DFT results

We ran r2SCAN+rVV10 on TbDyAg₂Te₄ in Cmm2 and found that its volume is 29.2 Å³/atom.

When LiHgSCl in R3m is calculated with r2SCAN+rVV10, the volume is 23.8 Å³/atom.

We ran r²SCAN on CaCu₂ in C2/m and found that its volume is 19.2 Å³/atom.

We ran r²SCAN on GdPt₂AlSi in P4/nmm and found that its volume is 17.9 Å³/atom.

When Bi3B5O12 in Pnma is calculated with r2SCAN+rVV10, the volume is 11.6 Å³/atom. As measured, Bi3B5O12 (Pnma) has a volume of 11.72 Å³/atom (diffraction).

We ran r2SCAN+rVV10 on Rb2LaYSe4 in P2/m and found that its volume is 31.9 Å³/atom.

When Pd2Bi3 in R-3c is calculated with r2SCAN+rVV10, the volume is 25.1 Å³/atom.

We ran r²SCAN on CoRhZnSn in F4̄3m and found that its volume is 14.4 Å³/atom.

We ran r²SCAN on LaYPt2Ga2 in P-3m1 and found that its volume is 21.2 Å³/atom.

We ran r²SCAN on Ti₃CrGa₂C₂ in P3m1 and found that its volume is 13.1 Å³/atom.

We ran r²SCAN on TaNb6In in Pm-3 and found that its volume is 18.5 Å³/atom.

When BaSrMgSe₃ in Pnma is calculated with r2SCAN+rVV10, the volume is 29.1 Å³/atom.

When Tl₂PbSiO₄ in Pmn2₁ is calculated with r2SCAN+rVV10, the volume is 18.5 Å³/atom.

When Hf4TaC5 in I4/m is calculated with r²SCAN, the volume is 12.2 Å³/atom.

We ran r²SCAN on Nd(S₂O₇)(HSO₄) in P2₁/c and found that its volume is 13.7 Å³/atom.

We ran r²SCAN on Ca3Pd2Ga2 in Pbcm and found that its volume is 22.6 Å³/atom.